DFT results

DFT-PBE run on WGeSi in I4mm, +1.5% biaxial strain in the (001) plane (remark: without LO-TO splitting) finished: maximum zone-center phonon frequency (no LO-TO splitting) = 357 1/cm
DFT-PBEsol run on w-BN in #186, under uniaxial strain of +1.5% in the [0001] direction (remark: without LO-TO splitting) finished: maximum zone-center phonon frequency (no LO-TO splitting) = 1105 1/cm; vs experiment: unstrained BN (hexagonal layered (h-BN), P63/mmc): highest zone-centre phonon 1365 cm⁻¹ (powder, Raman spectroscopy)
DFT (LDA) run on Tl₂FBr in #123 (remark: without LO-TO splitting) finished: maximum zone-center phonon frequency (no LO-TO splitting) = 121 1/cm
DFT-PBE run on 2H-CuGaO2 in P63/mmc (remark: without LO-TO splitting) finished: maximum zone-center phonon frequency (no LO-TO splitting) = 717 1/cm; vs experiment: CuGaO2 (rhombohedral delafossite, R-3m): highest zone-centre phonon 729 cm⁻¹ (Raman spectroscopy)
DFT-PBEsol run on CuLuNI in #156 (remark: without LO-TO splitting) finished: maximum zone-center phonon frequency (no LO-TO splitting) = 578 1/cm
EAM (force field) run on Al₂AgCo₂ in #166 (remark: doubtful: it relaxed to a cell whose proportions differ from the given one's by over 8%; without LO-TO splitting) finished: maximum zone-center phonon frequency (no LO-TO splitting) = 293 1/cm
PBE+D3(BJ) run on ordered GaTe₀.₅Se₀.₅ in #160 (remark: without LO-TO splitting) finished: maximum zone-center phonon frequency (no LO-TO splitting) = 292 1/cm
PET-MAD-S 1.6 (machine-learned potential) run on Suzuki-type Li6MgCl8 in Fm-3m (remark: without LO-TO splitting) finished: maximum zone-center phonon frequency (no LO-TO splitting) = 400 1/cm
Stillinger-Weber (force field) run on MoSe₂, 2D sheet, uniaxial strain of +2.4% in the sheet plane, transverse to the shortest primitive vector (remark: without LO-TO splitting) finished: maximum zone-center phonon frequency (no LO-TO splitting) = 404 1/cm
PET-OMAD-S (machine-learned potential) run on Zn5S4Se in R3m (remark: without LO-TO splitting) finished: maximum zone-center phonon frequency (no LO-TO splitting) = 337 1/cm
MACE-MPA-0 (machine-learned potential) run on NiCoWSi₆ in #156 (remark: without LO-TO splitting) finished: maximum zone-center phonon frequency (no LO-TO splitting) = 392 1/cm
DFT-PBEsol run on half-Heusler SnAuSc, under uniaxial strain of -1.5% in the [001] direction (remark: without LO-TO splitting) finished: maximum zone-center phonon frequency (no LO-TO splitting) = 211 1/cm